DFT results

Ca2GaTaN4 (P4mm), with the lattice vectors of Sr2GaTaN4 by PBEsol → average nearest-neighbor distance ⟨dNN⟩ 2.054 Å, average first-shell bond length around the Ca site 2.619 Å
Ca2SnTiO6 (Amm2) by PW91 (remark: doubtful: it includes the strain energy of another functional's geometry) → formation energy from the elements -2.63 eV atom⁻¹
AgCu2Au (P3m1), -1.2% (10-10) biaxial strain by PW91 → calculated band gap Eg 0.00 eV
LaPd2 (P6/mmm), +2% (0001) biaxial strain by PET-OMat-S (machine-learned potential) → total energy per atom referenced to zero strain 8.096 meV/atom, average in-plane normal stress (+ tensile, − compressive) 2.842 GPa
Ag3Sn (I4/mmm) by PBEsol (remark: without LO-TO splitting) → highest optical phonon frequency at Γ 150 1/cm
2H-SiGe by GFN1-xTB (tight binding) → C44 29.61 GPa, Poisson's ratio (Voigt–Reuss–Hill average) 0.285, Vickers hardness (empirical model) 5.741 GPa, polycrystalline P-wave velocity 5.915 km s⁻¹, polycrystalline transverse sound velocity 3.245 km s⁻¹, Debye temperature from elastic constants 377.9 K
Lu3Ni11C4 (P6/mmm) by PBE → volume per atom 11.4 A^3/atom
InGaN2 (P4/mmm), P = 20 GPa by PBEsol+D3(BJ) → volume per atom 10.1 A^3/atom
cubic antiperovskite Sr3NP by MACE-MPA-0 (machine-learned potential) → frequency of the lowest Γ-point optical mode (negative values denote imaginary frequencies) -45.11 1/cm
CdZnH2F2 (Cmmm), with the lattice vectors of MgZnH2F2 by PBE+D2 → calculated band gap Eg 0.72 eV
CaCr2Nb2O9 (Aea2) by PBE+U → net magnetic moment μ 0.43 μ_B/atom
VMoN2 (P-6m2), +1% biaxial strain in the (0001) plane by PBEsol → volume per atom 9.2 A^3/atom
Mn3Co4 (R-3m) by LDA → volume per atom 9.8 A^3/atom
Hf2TiSe4Te2 (P3m1), +0.8% biaxial strain in the (0001) plane by PBE+D3(BJ) → calculated band gap Eg 0.00 eV
LiAsSe2 (C2/m) by PET-OMAD-S (machine-learned potential) → frequency of the lowest Γ-point optical mode (negative values denote imaginary frequencies) 60.87 1/cm
cubic CsPbF3 (Pm-3m), +1.5% uniaxial strain along [001] by PBEsol → calculated direct band gap 2.497 eV
beta-Si3N4, -2.4% (10-10) biaxial strain, out-of-plane dimension fixed by MACE-MPA-0 (machine-learned potential) → total energy per atom referenced to zero strain 23.44 meV/atom, average in-plane normal stress (+ tensile, − compressive) -15.61 GPa
ZnSnN2 (R-3m) by PBEsol → hole effective mass (harmonic mean over directions) 0.626 m_e
Li2TaNbO6 (P4/m) by PBEsol (remark: doubtful: it includes the strain energy of another functional's geometry) → formation energy from the elements -2.61 eV atom⁻¹
NbS2 (P-3m1) by PBE+D3(BJ) → bulk elastic modulus 54 GPa [measured: NbS2 (3-layer polytype, R3m): bulk modulus = 57 GPa (powder X-ray diffraction in a diamond anvil cell to 14 GPa)]
Cu2CdSnO4 (P-3m1), -3% [1-100] uniaxial strain by PBEsol → volume per atom 14.3 A^3/atom
Y3Sc4N7 (Cm) by r2SCAN → volume per atom 12.9 A^3/atom
Cu2O (Pn-3m), +6.75% shear strain between [001] and [110] by PBEsol (remark: without LO-TO splitting) → highest optical phonon frequency at Γ 664 1/cm [measured: unstrained Cu2O (Pn-3m): highest zone-centre phonon = 79 meV (Γ4- (Γ15-) mode)]
InGaAlAs3 (P3m1) by SevenNet-l3i5 (machine-learned potential) → C44 24.02 GPa